Simulation summary

Task: estimate the DFT-PBEsol result for Au3 Cs1 Te2 in P-3m1.
Answer: electron effective mass 0.26 electron masses

In the lab, unstrained ZnO (zinc blende, F-43m) shows a band gap of 3.27 eV.
Q: What does HSE06@PBE give for ZnO in F-43m (+2% biaxial strain in the (111) plane)?
A: The computed band gap is 2.35 eV.

Experimentally, BP (F-43m) has a smallest direct gap of 4.25 eV (film, photo- and electroreflectance).
Q: What does GFN1-xTB (tight binding) give for zinc blende BP (-0.5% uniaxial strain along [111])?
A: The computed smallest direct gap is 3.143 eV.

Task: estimate the DFT-r2SCAN result for CsCl-type ZrOs (remark: doubtful).
Answer: mean Fermi velocity 7.405 10⁵ m/s

Measurements on unstrained Li2Se (fluorite, Fm-3m) find a density of 2.83 g/cm³ (X-ray).
Task: estimate the DFT-PBEsol result for antifluorite Li2Se in Fm-3m (+1.5% biaxial strain in the (001) plane).
Answer: density 2.869 g/cm³, mean distance to the nearest neighbour 2.594 Å, shortest distance from Se to its first shell of neighbours 2.594 Å, longest distance from Se to its first shell of neighbours 2.594 Å and strain normal to the (001) plane -0.790 %

Task: estimate the DFT-r2SCAN result for Ag1 Cu1 In1 in F-43m.
Answer: bulk modulus 81 GPa

Task: estimate the DFT-HSE06 result for Al2 As2 In1 N1 in I-4m2.
Answer: computed band gap 0.33 eV

Q: What does DFT-PBEsol give for palladinite (PdO)?
A: The bulk modulus is 181 GPa.

Task: estimate the DFT-PBEsol result for AgNi2Sn in Fm-3m.
Answer: density 10.13 g/cm³, mean distance to the nearest neighbour 2.636 Å, lattice constant a 6.088 Å and mean distance from the Ag site to its 8 nearest neighbours 2.636 Å

As measured, CaMgC2O6 (R-3) has a = 4.808, c = 16.01 Å (dolomite, hexagonal axes) and a density of 2.84 g/cm³ (dolomite, 293 K).
Task: estimate the DFT-PBEsol result for dolomite CaMgC2O6 in R-3.
Answer: lattice constant a 4.818 Å, lattice constant c 15.85 Å, density 2.882 g/cm³ and mean distance to the nearest neighbour 1.480 Å

Measurements on Pt (Fm-3m) find a bulk modulus of 278 GPa (compressibility).
Q: What does DFT-r2SCAN give for Pt?
A: The bulk modulus is 273 GPa.

Q: What does DFT-PBEsol give for N1 Ta1 V1 in P4/nmm?
A: The density is 11.99 g/cm³, the mean distance to the nearest neighbour is 2.106 Å, the lattice constant a is 3.042 Å, the lattice constant c is 7.360 Å and the mean distance from the V site to its first shell of neighbours is 2.074 Å.

Task: estimate the DFT-PBEsol result for Mo2 N3 Ta1 in P-62m.
Answer: resistivity times mean free path, ρλ (in the basal plane) 8.514 10⁻¹⁶ Ω m², resistivity times mean free path, ρλ (along c) 7.527 10⁻¹⁶ Ω m², Poisson's ratio (Hill average) 0.277, longitudinal speed of sound in a polycrystal 7.456 km/s, transverse speed of sound in a polycrystal 4.140 km/s and elastic Debye temperature 634.0 K

When Ti (P63/mmc) is measured, the resistivity is 41.7 μΩ cm (298 K).
Q: What does DFT-PBEsol give for alpha-Ti?
A: The phonon-limited resistivity at 300 K is 52.1 μΩ cm.

Q: What does WC give for N4 Ti1 Zr3 in P4/mmm?
A: The volume is 11.4 Å³ per atom.

Q: What does DFT-r2SCAN give for Al1 B1 P2 in P-4m2?
A: The volume is 15.9 Å³ per atom.

Experimentally, TaC (rock salt, Fm-3m) at ambient pressure has an electron–phonon coupling constant of 0.65 (powder, by McMillan's formula, specific heat and Tc with McMillan formula).
Task: estimate the DFT-PBEsol result for rock salt TaC in Fm-3m (at 16 GPa).
Answer: electron-phonon coupling constant λ 0.670 and electrons' mean free path at 300 K 5.799 nm

Q: What does DFT-PBEsol give for CdZnSe2 in P-4m2 (at 6 GPa)?
A: The lowest optical phonon at the zone centre (negative if imaginary) is 36.26 cm⁻¹, the mean lattice thermal conductivity at 300 K is 3.631 W/(m K), the lattice thermal conductivity across the c axis at 300 K is 3.879 W/(m K), the lattice thermal conductivity along the c axis at 300 K is 3.134 W/(m K) and the mean lattice thermal conductivity at 300 K with a single isotope of each element is 3.684 W/(m K).

Task: estimate the HSE06@PBE result for N2 Si1 Zn1 in P3m1.
Answer: computed band gap 2.23 eV

In the lab, unstrained SrO (Fm-3m) shows an electron mass of 0.77 m_e (polaron, Hall mobility).
Task: estimate the GLLB-SC result for rock salt SrO in Fm-3m (+2.25% biaxial strain in the (001) plane).
Answer: electron effective mass 0.59 electron masses

Q: What does r²SCAN+SOC give for C2 Mo1 Si1 in R3m?
A: The computed band gap is 0.00 eV.

Experiment gives NiB (orthorhombic, Cmcm) a density of 7.17 g/cm³ (theoretical density).
Q: What does DFT-PBEsol give for NiB in Pnma?
A: The density is 7.331 g/cm³, the mean distance to the nearest neighbour is 1.947 Å, the lattice constant a is 5.420 Å, the lattice constant b is 2.961 Å, the lattice constant c is 3.924 Å and the mean distance from the Ni site to its 7 nearest neighbours is 2.135 Å.

Q: What does DFT-PBEsol give for Mg1 Se2 Zn1 in R3m?
A: The long-wavelength refractive index (mean over directions) is 2.451.

Q: What does DFT-PBEsol give for TaVMoP3 in P3m1 (on the lattice of TaNbMoP3)?
A: The resistivity times mean free path, ρλ (along c) is 23.94 10⁻¹⁶ Ω m².